First-principles data

Calculations on CuHgZnGaTe₄ (I4̄) (temperature: 300) with r2SCAN yield a lattice contribution to the c-axis thermal conductivity at room temperature from Boltzmann transport theory at the r2SCAN level of 2.19 W m-1 K-1. With r2SCAN, we obtain for ruthenium ditelluride (RuTe₂) (P3̄1m) (temperature: 300) a lattice contribution to the c-axis thermal conductivity at room temperature from Boltzmann transport theory at the r2SCAN level of 10.47 W m-1 K-1 and a lattice thermal conductivity enhancement on isotopic purification at room temperature (r2SCAN) of 7.3 %. With r2SCAN, we obtain for tungsten(VI) oxide (WO₃) (C2) (temperature: 300) a lattice contribution to the c-axis thermal conductivity at room temperature from Boltzmann transport theory at the r2SCAN level of 1.48 W m-1 K-1. Calculations on RbK3PbGe3 (P-43n) (temperature: 300) with r2SCAN yield a lattice contribution to the c-axis thermal conductivity at room temperature from Boltzmann transport theory at the r2SCAN level of 0.26 W m-1 K-1. With r²SCAN+rVV10, we obtain for CsRb2TaTe4 (Pnma) (temperature: 300) a lattice contribution to the c-axis thermal conductivity at room temperature from Boltzmann transport theory at the r2SCAN level of 0.23 W m-1 K-1. With r²SCAN+rVV10, we obtain for TlCdAsSe₃ (Pmn2₁) (temperature: 300) a lattice contribution to the c-axis thermal conductivity at room temperature from Boltzmann transport theory at the r2SCAN level of 0.43 W m-1 K-1. Calculations on aluminum antimonate (AlSbO₄) (Cmmm) (temperature: 300) with r2SCAN yield a lattice contribution to the c-axis thermal conductivity at room temperature from Boltzmann transport theory at the r2SCAN level of 58.37 W m-1 K-1. With r2SCAN, we obtain for TiGeO₄ (Cmmm) (temperature: 300) a lattice contribution to the c-axis thermal conductivity at room temperature from Boltzmann transport theory at the r2SCAN level of 28.32 W m-1 K-1. With r²SCAN+rVV10, we obtain for LiGa3As2Se2 (P-4m2) (temperature: 300) a lattice contribution to the c-axis thermal conductivity at room temperature from Boltzmann transport theory at the r2SCAN level of 7.99 W m-1 K-1. Calculations on LaFe₃IrSb₁₂ (R3̄) (temperature: 300) with r2SCAN yield a lattice contribution to the c-axis thermal conductivity at room temperature from Boltzmann transport theory at the r2SCAN level of 3.37 W m-1 K-1. Calculations on K₂Hg₂CdS₄ (Pbcn) (temperature: 300) with r²SCAN+rVV10 yield a lattice contribution to the c-axis thermal conductivity at room temperature from Boltzmann transport theory at the r2SCAN level of 0.66 W m-1 K-1. Experimentally, Mg3Sb2 (P-3m1) has a thermal conductivity of 2.08 W/(m K) (295 K). With r2SCAN, we obtain for magnesium antimonide (Mg₃Sb₂) (I4₁/acd) (temperature: 300) a lattice contribution to the c-axis thermal conductivity at room temperature from Boltzmann transport theory at the r2SCAN level of 2.48 W m-1 K-1. Calculations on monoclinic GaAlO₃ (temperature: 300, grain: 20) with r2SCAN yield a lattice contribution to the c-axis thermal conductivity at room temperature from Boltzmann transport theory at the r2SCAN level of 22.83 W m-1 K-1. Calculations on CaHfTeO₆ (P312) (temperature: 300) with r2SCAN yield a lattice contribution to the c-axis thermal conductivity at room temperature from Boltzmann transport theory at the r2SCAN level of 3.36 W m-1 K-1. With r²SCAN+rVV10, we obtain for Sc₁₀O₆Se₉ (P1̄) (temperature: 300) a lattice contribution to the c-axis thermal conductivity at room temperature from Boltzmann transport theory at the r2SCAN level of 2.62 W m-1 K-1. Calculations on KZn₄ScO₆ (R3̄m) (temperature: 300) with r2SCAN yield a lattice contribution to the c-axis thermal conductivity at room temperature from Boltzmann transport theory at the r2SCAN level of 7.94 W m-1 K-1. Calculations on GaAl(BO₃)₂ (R3̄) (temperature: 300, grain: 20) with r2SCAN yield a lattice contribution to the c-axis thermal conductivity at room temperature from Boltzmann transport theory at the r2SCAN level of 19.68 W m-1 K-1. Calculations on Sn₆As₇P (C2) (temperature: 300) with r²SCAN+rVV10 yield a lattice contribution to the c-axis thermal conductivity at room temperature from Boltzmann transport theory at the r2SCAN level of 7.12 W m-1 K-1. Calculations on AlSiCN (P3m1) (temperature: 300, grain: 20) with r²SCAN+rVV10 yield a lattice contribution to the c-axis thermal conductivity at room temperature from Boltzmann transport theory at the r2SCAN level of 231.67 W m-1 K-1. Calculations on Mg₂ZnS₃ (I4̄m2) (temperature: 300, grain: 20) with r2SCAN yield a lattice contribution to the c-axis thermal conductivity at room temperature from Boltzmann transport theory at the r2SCAN level of 10.97 W m-1 K-1. With r2SCAN, we obtain for double perovskite La₂MgSnO₆ (temperature: 300) a lattice contribution to the c-axis thermal conductivity at room temperature from Boltzmann transport theory at the r2SCAN level of 5.03 W m-1 K-1. Calculations on Cs2Cd3Te4 (Ibam) (temperature: 300) with r²SCAN+rVV10 yield a lattice contribution to the c-axis thermal conductivity at room temperature from Boltzmann transport theory at the r2SCAN level of 0.44 W m-1 K-1. With r²SCAN+rVV10, we obtain for AgHg₂AlTe₄ (I4̄2m) (temperature: 300) a lattice contribution to the c-axis thermal conductivity at room temperature from Boltzmann transport theory at the r2SCAN level of 0.43 W m-1 K-1. Calculations on CdZnS₂ (P4̄m2) (temperature: 300) with r²SCAN+rVV10 yield a lattice contribution to the c-axis thermal conductivity at room temperature from Boltzmann transport theory at the r2SCAN level of 12.30 W m-1 K-1.